Computed values

Crystal & Symmetry & measured & Theory & Volume per atom [Å³ per atom] \\
\hline
tetragonal Al$_3$Ru$_2$ & I4/mmm, #139 & - & DFT (r2SCAN) & 14 \\
monoclinic Ge$_3$Ni$_2$O$_8$ & C2/m, #12 & - & r2SCAN+U & 10 \\
rock-salt AgCl & Fm-3m, #225 & volume = 21.33 Å³/atom (diffraction) & DFT (r2SCAN) & 21 \\
orthorhombic F$_7$MnRbZr & Cmcm, #63 & F7MnRbZr (P21/m): volume = 15.07 Å³/atom (293 K, diffraction) & r2SCAN+U & 15 \\
galena (PbS) & Fm-3m & volume = 26.06 Å³/atom (250 K, diffraction) & r2SCAN+rVV10 & 26 \\
monoclinic CrO$_3$W & P2$_1$/c, #14 & - & r2SCAN+U & 11 \\
Sr6Y2Al4O15 & C2 & - & DFT (r2SCAN) & 14 \\
rhombohedral O$_2$RbSc & R-3m, #166 & O2RbSc (P63/mmc): volume = 14.63 Å³/atom (diffraction) & DFT (r2SCAN) & 15 \\
tetragonal CaCu$_2$O$_2$ & I4$_1$/amd, #141 & - & DFT (r2SCAN) & 13 \\
triclinic Ba$_5$N$_6$Ti$_2$ & P-1, #2 & - & DFT (r2SCAN) & 20 \\
monoclinic DyNaNiO$_6$W & P2$_1$, #4 & volume = 11.36 Å³/atom (300 K, diffraction) & r2SCAN+U & 11 \\
monoclinic BaC$_2$ & C2/c, #15 & - & DFT (r2SCAN) & 23 \\
tetragonal KNaNbNdO$_5$ & P4/nmm, #129 & - & DFT (r2SCAN) & 15 \\
trigonal Bi$_2$Pb$_2$Se$_5$ & P-3m1, #164 & - & r2SCAN+rVV10 & 29 \\
1T-Gd2CCl2 & P-3m1 & volume = 23.20 Å³/atom (diffraction) & r2SCAN+rVV10 & 22 \\
monoclinic Gd$_2$OS$_2$ & P2$_1$/c, #14 & volume = 19.89 Å³/atom (293 K, diffraction) & DFT (r2SCAN) & 20 \\
monoclinic Cu$_2$S$_2$SiTe$_2$Zn & C2, #5 & - & DFT (r2SCAN) & 22 \\
melilite-type Be$_2$GeO$_7$Sm$_2$ & - & volume = 11.47 Å³/atom (diffraction) & DFT (r2SCAN) & 11 \\
orthorhombic O$_4$RhScZn & Imma, #74 & - & DFT (r2SCAN) & 11 \\
trigonal BaFeH$_8$Mg$_2$ & P-3m1, #164 & - & DFT (r2SCAN) & 10 \\
rhombohedral CrO$_6$Sc$_3$ & R-3, #148 & - & r2SCAN+U & 11 \\
SrCu2(BO3)2 & I-42m & volume = 12.21 Å³/atom (100 K, diffraction) & DFT (r2SCAN) & 12 \\
rhombohedral I$_3$Sb & R-3, #148 & volume = 42.20 Å³/atom (diffraction) & r2SCAN+rVV10 & 41 \\
CaZn2N2 & P-3m1 & - & DFT (r2SCAN) & 12 \\